DFT results

Within LAK, cubic SrRuO3 in Pm-3m, #221 (at 7.5 GPa) is found to have a spin polarisation near the Fermi level of -69.92 % and a largest spin moment on one atom of 1.467 μB. In the lab, SrRuO3 (Pnma) at ambient pressure shows an ordered moment of 1.4 μB (for Ru, neutron powder diffraction).
Within r²SCAN, La2RuVO6 in P4/mmm, #123 is found to have a spin polarisation near the Fermi level of -46.82 %.
Within GGA-PBEsol, Ba2Mn3As2O2 in I-4m2 (-1% uniaxial strain along [110]) (remark: doubtful) is found to have a spin polarisation near the Fermi level of -43.61 %.
Fe2Ni3Ag3 in P4mm, #99 was studied in GGA-PBEsol (remark: doubtful), where its spin polarisation near the Fermi level equals -76.68 %.
Sr2TiRuO6 in I4/m, #87 (-1.6% biaxial strain in the (001) plane) was studied in GGA-PBEsol (remark: doubtful), where its spin polarisation near the Fermi level equals -51.91 %.
Co2CuIn in P3m1 was studied in LAK (remark: doubtful), where its spin polarisation near the Fermi level equals -69.55 %.
Within GGA-PBE, VN in Fm-3m, #225 (on the lattice of NbN) (remark: doubtful) is found to have a spin polarisation near the Fermi level of 56.76 %.
Nd2SbO2 in I4/mmm, #139 (+1% biaxial strain in the (110) plane) was studied in GGA-PBE, where its spin polarisation near the Fermi level equals 91.33 % and its largest spin moment on one atom equals 2.906 μB.
Within LAK, Ba2SbVO6 in P4/mmm, #123 (spins ferromagnetic) is found to have a spin polarisation near the Fermi level of 80.72 % and a largest spin moment on one atom of 1.546 μB.
Within GGA-PBEsol, Sr2ZrRuO6 in I4/m, #87 (-4.5% biaxial strain in the (001) plane, other dimensions held) is found to have a spin polarisation near the Fermi level of -86.31 %, a largest spin moment on one atom of 1.361 μB, an energy relative to the unstrained cell of 72.05 meV/atom and a mean in-plane stress, positive in tension of -21.53 GPa.
NiO in Fm-3m (+2.4% biaxial strain in the (001) plane, other dimensions held) was studied in LDA (VWN) (remark: not the ground state), where its spin polarisation near the Fermi level equals -21.20 %.
Within GGA-PBEsol, FeCo2 in R3m (+3% biaxial strain in the (10-10) plane) (remark: doubtful) is found to have a spin polarisation near the Fermi level of -45.46 % and an energy relative to the unstrained cell of 19.35 meV/atom.
MnPtAl4 in I422, #97 (on the lattice of MnCuAl4) was studied in optB88-vdW (remark: doubtful), where its spin polarisation near the Fermi level equals 10.86 %.
Within GGA-PBE, Li4MnCo3O8 in R-3m, #166 (-2% biaxial strain in the (0001) plane) (remark: doubtful: the average over energy may be far from the value at the Fermi level itself, and can even change the other way) is found to have a spin polarisation near the Fermi level of -74.64 %.
Within GGA-PBEsol, CaIrO3 in Cmcm (at 8 GPa) is found to have a spin polarisation near the Fermi level of -8.95 %.
LaCo5 in P6/mmm, #191 (on the lattice of LaPt5) was studied in AM05, where its spin polarisation near the Fermi level equals -82.97 % and its largest spin moment on one atom equals 1.723 μB.
Within GGA-PBEsol, Fe3CoNi in Fmm2, #42 (-3.6% biaxial strain in the (100) plane, other dimensions held) is found to have a spin polarisation near the Fermi level of -23.57 %, a largest spin moment on one atom of 2.360 μB and a mean in-plane stress, positive in tension of -17.96 GPa.
MnPtNi6 in Fm-3m, #225 (+1.5% uniaxial strain along [001], other dimensions held) was studied in GGA-PBEsol (remark: doubtful), where its spin polarisation near the Fermi level equals -48.88 %.
Within GGA-PBEsol, Mn3Co6In2Sb in P-3m1, #164 (remark: doubtful: the average over energy may be far from the value at the Fermi level itself, and can even change the other way) is found to have a spin polarisation near the Fermi level of 29.63 %.
Within GGA-PBEsol, Ta4CrC5 in R-3m (-1.5% biaxial strain in the (10-10) plane) is found to have a spin polarisation near the Fermi level of 16.61 % and a mean in-plane stress, positive in tension of -10.17 GPa.
Within GGA-PBE, Sr2RuSnO6 in P4/mmm (remark: not the ground state) is found to have a spin polarisation near the Fermi level of -30.54 % and a largest spin moment on one atom of 1.316 μB.
Within GGA-PBEsol, Mn6IrNi in P4/mmm, #123 is found to have a spin polarisation near the Fermi level of 3.76 %.
Within GGA-PBEsol, CdCuO2 in P3m1 (+1.6% uniaxial strain along [0001]) is found to have a spin polarisation near the Fermi level of -29.88 %, an energy relative to the unstrained cell of 1.168 meV/atom and a uniaxial stress, positive in tension of 1.643 GPa.
Within rev-vdW-DF2, H2CoO2 in P-3m1, #164 (+1.6% biaxial strain in the (0001) plane, other dimensions held) is found to have a spin polarisation near the Fermi level of -99.91 %, a largest spin moment on one atom of 2.615 μB, an energy relative to the unstrained cell of 2.336 meV/atom and a mean in-plane stress, positive in tension of 2.895 GPa.